First-principles data

- RuSi2 in #225: LAK volume per atom 15 A^3/atom
- Pb2TiZrO6 in P4/mmm: DFT-HSE06 calculated E_gap 3.3 eV
- ZrSnGe2O8 in Cmmm: SCAN hole effective mass (harmonic mean over directions) 1.565 m0
- CuNi in #59, +1.5% biaxial strain parallel to (001), zero out-of-plane strain: MACE-MPA-0 (machine-learned potential) energy relative to the unstrained structure 5.398 meV per atom, ⟨σ_∥⟩ (tension positive) 4.864 GPa
- wurtzite indium antimonide: DFT-PBE lattice parameter along the a axis 4.681 Å, c-axis lattice parameter 7.699 Å, calculated density 5.378 g cm⁻³, mean nearest-neighbour (NN) spacing 2.871 Å, minimum distance from In to its nearest neighbors 2.871 Å, maximum first-shell bond length around indium 2.881 Å; vs observed: InSb (F-43m): density = 5.775 g/cm³ (298 K); InSb (P63mc): a = 4.571, c = 7.522 Å (nanostructure, X-ray diffraction)
- AlCo2Ga in #123, -0.8% biaxial strain parallel to (100): PET-MAD-S 1.6 (machine-learned potential) volume per atom 11 A^3/atom
- NaLaPb2O6 in I-42m: DFT-PBEsol volume per atom 14 A^3/atom
- HgPb3S4 in #156: PET-OMat-S (machine-learned potential) (remark: without LO-TO splitting) maximum zone-center phonon frequency (no LO-TO splitting) 250 cm-1
- ramsdellite MnO2 in Pnma, +1.5% biaxial strain in the (001) plane: SevenNet-l3i5 (machine-learned potential) volume per atom 11 A^3/atom; vs observed: unstrained MnO2 (Pnma): volume = 9.87 Å³/atom (diffraction)
- GeSi in #194: DFT (LDA) volume per atom 17 A^3/atom
- Ta2NbN3 in P3: DFT-PBEsol lattice parameter along the a axis 5.186 Å, c-axis lattice parameter 5.791 Å, calculated density 12.23 g cm⁻³, mean nearest-neighbour (NN) spacing 2.077 Å
- Cd2Pb3Se2Te3 in Cm: r²SCAN+rVV10 calculated E_gap 1.2 eV
- B2 MgPd: MS2 calculated E_gap 0.0 eV
- C5Si3Ti2 in #160, at the lattice parameters of Sn2Si3C5: rev-vdW-DF2 mean nearest-neighbour (NN) spacing 1.882 Å, mean distance between the Ti site and its first-shell neighbors 2.046 Å
- Ru2TaTi in #123, shear strain of +4.5% between the [110] and [001] directions: DFT-r2SCAN Fermi velocity averaged over the Fermi surface 3.483 10⁵ m/s, energy relative to the unstrained structure 9.193 meV per atom, τ_shear 4.339 GPa
- BiSb7Te12 in R3m, +1% biaxial strain in the (0001) plane: PBE+D3(BJ) energy relative to the unstrained structure 1.337 meV per atom, ⟨σ_∥⟩ (tension positive) 0.669 GPa